Computed values

GGA-PBEsol run on InGa4Sb5 (space group R3m, #160) finished: atomic volume = 29.8 Å^3/atom
PET-OMat-S (machine-learned potential) run on PdNiSi4 (space group R-3m) (remark: doubtful: it relaxed to a cell whose proportions differ from the given one's by over 8%) finished: atomic volume = 14.8 Å^3/atom
r²SCAN run on ZrNb5CN5 (space group P3m1, #156), ε_[11-20] = +3%, uniaxial finished: atomic volume = 11.2 Å^3/atom
GGA-PBEsol run on Sn3Si4Ge7 (space group R3m, #160), 29% unlike-species pairs, R3m ordering finished: atomic volume = 24.2 Å^3/atom
PET-OMat-S (machine-learned potential) run on HfGeSi2O8 (space group P3m1, #156) finished: atomic volume = 21.2 Å^3/atom
rev-vdW-DF2 run on CdGeSb2Se5 (space group P3m1, #156), (0001) in-plane biaxial strain of +0.5% finished: atomic volume = 25.4 Å^3/atom
GGA-PBEsol run on PbSi2Ge3 (space group Cm, #8) finished: atomic volume = 24.3 Å^3/atom
MACE-MPA-0 (machine-learned potential) run on BaSrZr2O6 (space group Amm2, #38), (100) in-plane biaxial strain of +3% finished: atomic volume = 15.8 Å^3/atom
GGA-PBEsol run on Tl2ClBr (space group Amm2) finished: atomic volume = 30.6 Å^3/atom
MACE-MPA-0 (machine-learned potential) run on B1 sodium iodide finished: atomic volume = 34.9 Å^3/atom; vs observed: volume = 33.90 Å³/atom (diffraction)
GGA-PBEsol run on MgZn3O4 (space group Pc, #7) finished: atomic volume = 11.9 Å^3/atom
GGA-PBE run on ferberite (FeWO4) (space group P2/c) finished: atomic volume = 11.3 Å^3/atom; vs observed: volume = 11.31 Å³/atom (diffraction)
GFN1-xTB (tight binding) run on SnSi5Ge6 (space group P3m1), -1.5% biaxial strain in the (0001) plane finished: atomic volume = 23.3 Å^3/atom
SevenNet-0+D3(BJ) (machine-learned potential) run on tetrachlorostannane (SnCl4) (space group P2/c, #13) finished: atomic volume = 26.9 Å^3/atom
MACE-MPA-0 (machine-learned potential) run on Co2FeIn (space group P4/mmm, #123) finished: atomic volume = 13.5 Å^3/atom; vs observed: Co2FeIn (Fm-3m): volume = 11.67 Å³/atom (diffraction)
GFN1-xTB (tight binding) run on Co2NiSi6 (space group I4/mmm, #139), (001) in-plane biaxial strain of -2% finished: atomic volume = 13.9 Å^3/atom
MACE-MPA-0+D3(BJ) (machine-learned potential) run on LiCuO (space group I4/mmm, #139) finished: atomic volume = 11.3 Å^3/atom; vs observed: volume = 11.50 Å³/atom (diffraction)
PET-OMat-S (machine-learned potential) run on Pb2SeTe (space group R-3m, #166), (0001) in-plane biaxial strain of +0.5% finished: atomic volume = 32.7 Å^3/atom
GGA-PBE run on PtMnSb (space group I-4m2, #119) (remark: not the ground state) finished: atomic volume = 20.3 Å^3/atom; vs observed: PtMnSb (F-43m): volume = 19.81 Å³/atom (diffraction)
GGA-PBEsol run on 4H-zinc monosulfide, initial symmetry P63mc, configuration 2 finished: atomic volume = 19.2 Å^3/atom; vs observed: volume = 19.81 Å³/atom (4-layer polytype, diffraction)
PET-MAD-S 1.6 (machine-learned potential) run on Hf4CN3 (space group Pm-3m), +1% biaxial strain in the (001) plane finished: atomic volume = 12.0 Å^3/atom
MACE-MPA-0 (machine-learned potential) run on ZrTiCu2 (space group Cm, #8), ε_[001] = -0.5%, uniaxial finished: atomic volume = 16.1 Å^3/atom
PET-OMAD-S (machine-learned potential) run on VSiC2 (space group P3m1), -0.8% biaxial strain in the (0001) plane finished: atomic volume = 10.7 Å^3/atom
rev-vdW-DF2 run on Re2SeTe3 (space group P3m1) finished: atomic volume = 24.4 Å^3/atom